{"formula": "cubic Al6Cd4PoO12", "sg": "I-43m", "xc": "hybrid DFT (HSE06)", "theoretical VBM–CBM gap [eV]": 3.32}
{"formula": "trigonal NiCu2Tl3F9", "sg": "P-3m1", "xc": "hybrid DFT (HSE06)", "theoretical VBM–CBM gap [eV]": 2.41}
{"formula": "monoclinic ordered K1.5Li0.5PaSe3", "sg": "C2/m", "xc": "hybrid DFT (HSE06)", "theoretical VBM–CBM gap [eV]": 2.36}
{"formula": "monoclinic ZrTl2I2Br4", "sg": "C2/m", "xc": "hybrid DFT (HSE06)", "theoretical VBM–CBM gap [eV]": 3.05}
{"formula": "Ba2CuAgP2", "sg": "P-6m2", "xc": "hybrid DFT (HSE06)", "theoretical VBM–CBM gap [eV]": 0.34}
{"formula": "tetragonal In2BiTe4", "sg": "I4/m", "xc": "hybrid DFT (HSE06)", "theoretical VBM–CBM gap [eV]": 0.95}
{"formula": "rhombohedral AmHfB2O6", "sg": "R-3c", "xc": "hybrid DFT (HSE06)", "theoretical VBM–CBM gap [eV]": 2.42}
{"formula": "monoclinic RuInCu2O6", "sg": "C2/c", "xc": "r2SCAN+U", "theoretical VBM–CBM gap [eV]": 0.57}
{"formula": "GaSn", "sg": "Pmmn", "xc": "DFT (r2SCAN)", "theoretical VBM–CBM gap [eV]": 0.00}
{"formula": "orthorhombic GaPm2SbO7", "sg": "Imma", "xc": "hybrid DFT (HSE06)", "remark": "4f levels left out", "theoretical VBM–CBM gap [eV]": 4.11}
{"formula": "monoclinic BiK2O3", "sg": "C2/m", "xc": "hybrid DFT (HSE06)", "theoretical VBM–CBM gap [eV]": 0.00}
{"formula": "tetragonal Al2AgLiTe4", "sg": "I-4", "xc": "hybrid DFT (HSE06)", "theoretical VBM–CBM gap [eV]": 2.79}
{"formula": "TeSeF", "sg": "P-1", "xc": "hybrid DFT (HSE06)", "theoretical VBM–CBM gap [eV]": 0.00}
{"formula": "monoclinic Cr2MnTlO8", "sg": "C2/m", "xc": "hybrid DFT (HSE06)", "theoretical VBM–CBM gap [eV]": 2.63}
{"formula": "rhombohedral BiGd6O12", "sg": "R-3", "xc": "hybrid DFT (HSE06)", "theoretical VBM–CBM gap [eV]": 0.00}
{"formula": "tetragonal Al7CuLa2", "sg": "P4mm", "xc": "DFT (r2SCAN)", "theoretical VBM–CBM gap [eV]": 0.00}
{"formula": "MgTe", "sg": "R-3m", "xc": "r2SCAN+rVV10", "theoretical VBM–CBM gap [eV]": 2.47, "experiment": "MgTe (phase not stated): band gap = 3.49 eV"}
{"formula": "orthorhombic CrScZnO4", "sg": "Imma", "xc": "hybrid DFT (HSE06)", "theoretical VBM–CBM gap [eV]": 4.63}
{"formula": "Sr2Ti6O11N2", "sg": "Cm", "xc": "hybrid DFT (HSE06)", "theoretical VBM–CBM gap [eV]": 3.17}
{"formula": "orthorhombic molybdenum trioxide (MoO3)", "sg": "Cmcm", "xc": "hybrid DFT (HSE06)", "theoretical VBM–CBM gap [eV]": 1.10, "experiment": "MoO3 (orthorhombic alpha-MoO3, Pnma): band gap = 3.2 eV"}
{"formula": "LuPoBr", "sg": "Pmmn", "xc": "r2SCAN+rVV10", "theoretical VBM–CBM gap [eV]": 1.05}
{"formula": "tetragonal Hf2SiP3", "sg": "P-4m2", "xc": "DFT (r2SCAN)", "theoretical VBM–CBM gap [eV]": 0.00}
{"formula": "rhombohedral KSn2P3O12", "sg": "R-3c", "xc": "hybrid DFT (HSE06)", "theoretical VBM–CBM gap [eV]": 5.34}
{"formula": "monoclinic MgPbBr4", "sg": "P2/m", "xc": "hybrid DFT (HSE06)", "theoretical VBM–CBM gap [eV]": 3.75}
{"formula": "ZrAg2", "sg": "Cmcm", "xc": "DFT (r2SCAN)", "theoretical VBM–CBM gap [eV]": 0.00}
{"formula": "orthorhombic AgTe2F11", "sg": "Ima2", "xc": "DFT (r2SCAN)", "theoretical VBM–CBM gap [eV]": 1.56}
{"formula": "orthorhombic GaCa3P3", "sg": "Pnma", "xc": "hybrid DFT (HSE06)", "theoretical VBM–CBM gap [eV]": 1.29}
{"formula": "rhombohedral ScLi2RbCl6", "sg": "R-3", "xc": "hybrid DFT (HSE06)", "theoretical VBM–CBM gap [eV]": 5.69}
{"formula": "tetragonal Zn3CoHf4", "sg": "P4/mmm", "xc": "DFT (r2SCAN)", "theoretical VBM–CBM gap [eV]": 0.00}
{"formula": "rhombohedral Ag3SrF12", "sg": "R-3c", "xc": "hybrid DFT (HSE06)", "theoretical VBM–CBM gap [eV]": 0.00}
{"formula": "tetragonal In4KI5", "sg": "I4/m", "xc": "hybrid DFT (HSE06)", "theoretical VBM–CBM gap [eV]": 2.06}
{"formula": "Bi2Ti4O11", "sg": "C2/m", "xc": "hybrid DFT (HSE06)", "theoretical VBM–CBM gap [eV]": 3.53, "experiment": "Bi2Ti4O11 (monoclinic, C2/c): optical gap = 3.24 eV (powder, UV-Vis diffuse reflectance)"}